First-principles data

HSE06@PBE predicts that Ta<sub>2</sub>O<sub>5</sub> in Cm, #8 (+1.5% shear strain between [010] and [001]) has a theoretical band-gap energy of 5.0 eV. As measured, unstrained Ta2O5 (phase not stated) has a band gap of 4.0 eV (approximate).
r2SCAN meta-GGA predicts that Mg<sub>2</sub>CdZn<sub>2</sub>O<sub>5</sub> in R3m, #160 (+3% uniaxial strain along [0001]) has a theoretical band-gap energy of 1.0 eV.
DFT (PBE) predicts that WMoN2 in P3m1 has a cell length a of 2.938 Å, a c lattice constant of 6.359 Å, a calculated density of 10.75 g cm⁻³, an average distance from each atom to its closest neighbor of 1.995 Å, a minimum first-shell distance around Mo of 2.004 Å and a maximum distance from Mo to its first-shell neighbors of 2.059 Å.
GFN1-xTB (tight binding) predicts that Co<sub>3</sub>IrSi<sub>4</sub> in R3, #146 has a K<sub>0</sub> of 171 GPa.
MACE-MPA-0+D3(BJ) (machine-learned potential) gives Cd3Be3SSe5 in P3m1 a K<sub>0</sub> of 64 GPa.
r2SCAN meta-GGA predicts that IrCoNiSi<sub>6</sub> in I4mm, #107 (-1.5% biaxial strain in the (001) plane) has a near-Fermi-level density of states (DOS, window half-width ≈ 0.2 eV) of 0.276 states/eV per atom.
MACE-MPA-0 (machine-learned potential) predicts that MgS in P6<sub>3</sub>mc, #186 (-1.5% uniaxial strain along [1-100], other dimensions held) has a strain energy per atom of 1.384 meV per atom and a uniaxial tensile stress (negative in compression) of -1.280 GPa.
DFT (PBEsol) predicts that FeSi-type RuSi (at 4.5 GPa) has a lowest optical phonon frequency at Γ (imaginary shown as negative) of 167.1 cm^-1.
DFT (PBEsol) predicts that zinc-blende MnN in F-43m (+1% biaxial strain in the (110) plane) has a lowest optical phonon frequency at Γ (imaginary shown as negative) of 502.0 cm^-1.
DFT-LDA predicts that WMo<sub>3</sub>Se<sub>8</sub> in P-6m2, #187 (+1.5% biaxial strain in the (0001) plane) has a volume of 20 Å³/atom.
r2SCAN meta-GGA gives GdRuNiSi<sub>2</sub> in I-4m2, #119 (+1.5% uniaxial strain along [001]) a total magnetic moment per atom of 1.5 μB per atom.
DFT (PBEsol) predicts that thortveitite-type In2Ge2O7 in C2/m (-2% uniaxial strain along [010]) has a volume of 13 Å³/atom. Experimentally, unstrained In2Ge2O7 (C2/m) has a volume of 12.73 Å³/atom (300 K, diffraction).
r2SCAN meta-GGA gives In<sub>4</sub>AlPAs<sub>4</sub> in Cm, #8 (-2% biaxial strain in the (010) plane) a cell length a of 13.74 Å, a unit-cell parameter b of 4.278 Å, a c lattice constant of 10.15 Å, a calculated density of 5.225 g cm⁻³, an average distance from each atom to its closest neighbor of 2.522 Å and a minimum first-shell distance around As of 2.428 Å.
PET-OMat-S (machine-learned potential) gives ReMnAl<sub>2</sub>Ge<sub>2</sub> in P-4m2, #115 a K<sub>0</sub> of 120 GPa.
DFT (PBEsol) predicts that Ca2AuN in Fm-3m has a lowest optical phonon frequency at Γ (imaginary shown as negative) of -157.1 cm^-1.
DFT (PBEsol) gives Al2AsSb in P3m1 an effective mass of electrons of 0.12 m_0.